First-principles data

| Compound | Symmetry | System | Functional | Remark | Magnetic moment [μB per atom] | experiment |
|---|---|---|---|---|---|---|
| FeRh2Se4 | P-1 | - | HSE06 | doubtful: the cell isn't fully relaxed | 0.00 | - |
| FeHfLiO6Sn | R3 | same cell size and shape as LiFeHfTiO6 | r²SCAN | - | 0.50 | - |
| Cr5Ir | P4/mmm | biaxially strained by -3% in the (001) plane | AM05 | - | 0.00 | - |
| Co4Ni2Pd3 | Immm | - | r²SCAN | - | 1.13 | - |
| Er2CuO4 | I4/mmm | - | PBEsol | - | 0.87 | - |
| MnO6WZn2 | P1 | parallel spins | PBEsol+U | - | 0.50 | - |
| Fe4GaIr2Si | P-4m2 | - | MVS | - | 1.46 | - |
| Co2FePt | P4/mmm | - | vdW-DF-cx | - | 1.58 | - |
| V2S3Se | P3m1 | - | rev-vdW-DF2 | - | 0.23 | - |
| Mn5S6 | P-31c | - | OFR2 | not the ground state | 1.19 | - |
| MoO2 | Fm-3m | - | r²SCAN | - | 0.67 | - |
| tetrataenite (FeNi) | - | - | LDA | - | 1.51 | FeNi (alloy, Fm-3m): saturation moment per atom 1.64 μB (magnetic induction) |
| C2N2NiSSe | Cm | uud state | r2SCAN+rVV10 | - | 0.10 | - |
| Li2Mn2NiO6 | R3 | - | B1WC | - | 0.18 | - |
| HfSe2Te2V | P3m1 | external pressure of 1.5 GPa | r2SCAN+rVV10 | - | 0.21 | - |
| NdPt2Si2 | I4/mmm | - | optB86b-vdW+U+SOC | - | 0.62 | - |
| Co5Cu3 | R-3m | +2.25% (0001) biaxial strain, out-of-plane dimension fixed | PBEsol | - | 1.07 | - |
| CrZn12 | Im-3 | - | LDA (VWN) | not the ground state | 0.16 | - |
| Cd4MnRh2 | P4/mmm | - | r2SCAN+SOC | - | 0.00 | - |
| Co3Mn | P6_3/mmc | biaxially strained by +2% in the (0001) plane | BLYP+SOC | doubtful | 0.00 | unstrained Co0.75Mn0.25 (alloy, Fm-3m): saturation moment per atom 0.5 μB (magnetisation) |
| TiTaO4 | P21/c | - | N12 | - | 0.17 | - |
| Co4Fe | R-3m | - | r²SCAN | - | 2.00 | Fe0.2Co0.8 (alloy): saturation moment per atom 1.95 μB |
| Rb2MnBr4 | Fmmm | +2% uniaxial strain along [001], other dimensions held | r²SCAN | - | 0.00 | - |
| rutile O2V | P4_2/mnm | - | LDA | - | 0.33 | - |